Simulation summary

Compound	Symmetry	Functional	Result	experimental value
rhombohedral Y2SiTe	R-3m	r²SCAN+rVV10	formation energy -1.31 eV/atom	-
orthorhombic KV2O4(IO3)3	Ima2	r2SCAN meta-GGA	mean Bader basin volume (K) 22.1 Å³; mean Bader basin volume (V) 6.5 Å³; mean Bader basin volume (I) 15.4 Å³; mean Bader basin volume (O) 15.4 Å³	-
rhombohedral Eu3Pt7B2	R-3m	r2SCAN meta-GGA	calculated band gap 0.00 eV	-
orthorhombic Cu7Ag	Cmmm	r2SCAN meta-GGA	volume 12.2 Å³/atom	-
rhombohedral Ca4Th3PuN8	R-3m	r2SCAN meta-GGA	formation energy -1.57 eV/atom	-
orthorhombic Sc3NiIr2	Cmmm	r2SCAN meta-GGA	elastic constant (C44) 71.5 GPa; elastic constant (C55) 72.0 GPa; elastic constant (C66) 16.0 GPa	-
monoclinic Tl4OBrF	P21/m	r²SCAN+rVV10	electrons per atom (filled shells, Br 4p) 5.3; band centre from the valence band top (filled shells, Br 4p) -1.93 eV; electrons per atom (filled shells, F 2p) 5.6; band centre from the valence band top (filled shells, F 2p) -3.51 eV	-
tetragonal Sc2Ni3P4	P-4m2	r2SCAN meta-GGA	permittivity at 633 nm (ε1) 3.4; permittivity at 633 nm (ε2) 17	-
tetragonal Cs4CaF5	I4/m	r2SCAN meta-GGA	quadrupole coupling size (Ca) 0.375 MHz; highest NQR line (Ca) 0.080 MHz	-
orthorhombic CuInSb2Se5	Cmc21	r²SCAN+rVV10	nearest neighbours (Cu–Se) 2.39 Å; nearest neighbours (In–Se) 2.64 Å; nearest neighbours (Sb–Se) 2.67 Å	-
Sr6Cr2RuO12	P-1	r²SCAN+U	calculated band gap 0.16 eV	-
rhombohedral YFeCo2	R-3m	r2SCAN meta-GGA	magnetisation 0.95 T; spin polarisation at Fermi level -57 %	-
monoclinic Li2BaGeTeSe3	Cm	r²SCAN+rVV10	mean Bader charge (Li) 0.89 e; mean Bader charge (Ba) 1.46 e; mean Bader charge (Ge) 0.93 e; mean Bader charge (Te) -0.93 e; mean Bader charge (Se) -1.08 e	-
tetragonal CsLi2BaBr5	P4/mmm	r²SCAN+rVV10	electron mass (in the ab plane) 0.69 m_e; electron mass (along c) 0.75 m_e	-
Mg(NO3)2·2H2O	P21/c	r²SCAN+rVV10 shifted to the HSE06 gap	onset of direct absorption at 1 per μm 5.65 eV; calculated onset above band gap 0.10 eV; onset of direct absorption at 10 per μm 6.50 eV; direct absorption at 589 nm 0.00 per μm; efficiency of an ideal solar cell 0.5 μm thick by direct absorption 0.0 %	-
sarcopside-type Ni3(PO4)2	P21/c	HSE06 hybrid DFT	calculated least direct gap 5.31 eV	band gap = 4.74 eV (powder, diffuse reflectance)